First-principles data

r2SCAN+rVV10 gives BiTeSe3 (P21/m) a bandwidth of hyperbolic dispersion of 0.00 eV, a chroma C* of 2, a L* colour parameter of 75, an a* of -1, a yellowness (b*) of 1 and a smallest principal plasma frequency ħω_p of 1.04 eV.
r2SCAN, from the Fermi surface predicts that AlZn₃ (#166) has an average plasma frequency of 9.56 eV.
r²SCAN gives the (010) surface of Mg3Ga8Se9S6 (P1) a surface energy per unit area of 0.50 J/m².
r²SCAN predicts that V₂B₂C (#166) has a formation energy of -0.64 eV per atom.
r²SCAN predicts that BiAg₆Li₁₁NaSb₅ (#115) has a formation energy of -0.48 eV per atom.
r2SCAN+rVV10 predicts that Zn₃KRbTe₄ (#46) has a net magnetic moment μ of 0.00 Bohr magnetons per atom.
GGA-PBEsol predicts that C15 V₂Zr has a calculated density of 6.72 g/cc, an E_hull (compound itself excluded from the hull) of 45 meV atom⁻¹ and an electronic DOS g(E_F) of 1.74 per eV per atom. As measured, V2Zr (Fd-3m) has a density of 6.4 g/cm³.
r²SCAN gives Al₉AuPt₈Ta₈Hf (#157) a shear modulus G of 85 GPa and a Young's modulus E of 220 GPa.
r2SCAN+rVV10 gives SnTl₂SiTe₄ (#14) a formation energy of -0.26 eV per atom.
r2SCAN+rVV10 predicts that CdMg₃Po₄ (#164) has a shear modulus G of 15 GPa and a Young's modulus E of 42 GPa.
r2SCAN, with independent particles predicts that SnAgSc (#216) (gap: HSE06, wavelength: 365, period: 100, width: 30, height: 150) has a film refractive index at 365 nm of 2.85 and a thin-film extinction coefficient (k) at λ = 365 nm of 2.38.
r2SCAN+rVV10 predicts that mercury sulfide (HgS) (#142) has a mean atomic volume of 23.3 Å³/atom. Experimentally, HgS (F-43m) has a volume of 25.05 Å³/atom (diffraction).
HSE predicts that W₆HgO₁₈ (#168) has a net magnetic moment μ of 0.00 Bohr magnetons per atom.
r²SCAN gives the (107) facet of Ga₂Ge₂As (#141) a surface energy per unit area of 0.77 J/m².
phonons at Γ and the response to a field (r2SCAN) predicts that HgAsP (P41212) (temperature: 600, bands: hse06, carriers: electrons, doping: 19) has a static dielectric constant ε_s (AMSET input) of 17.5 and an effective energy of the polar optical phonons of 13 meV.
r²SCAN gives HgMgSi₂As₄ (#82) a computed min. direct gap of 1.14 eV.
HSE06+D3 gives In2GaSiSe3 (P-3m1) a net magnetic moment μ of 0.00 Bohr magnetons per atom.
r²SCAN gives LiCu2VS4 (P222) an incompressibility of 30 GPa.
r²SCAN gives the (102) facet of WTaCN (#25) a surface energy per unit area of 3.50 J/m².
r2SCAN with the coupling to phonons predicts that AlMo₂Si₃ (#151) (spin-orbit: if heavy) has a r2SCAN electronic specific heat coefficient γ, including any spin-orbit correction of 4.84 mJ/(mol K²).
r²SCAN gives YbBaF₄ (#141) a computed energy gap of 0.00 eV.
GGA-PBEsol gives Hf₇Ni₃S₁₄ (#147) (remark: the magnetic order is undecided) a net magnetic moment μ of 0.01 Bohr magnetons per atom.
r²SCAN predicts that Pd₂Sr₃S (#65) has a net magnetic moment μ of 0.00 Bohr magnetons per atom.
r2SCANh, of the electrons alone, at long wavelengths predicts that yttrium titanium tantalate (YTiTaO₆) (#10) has a birefringence of 0.248 and a refraction index of 2.088.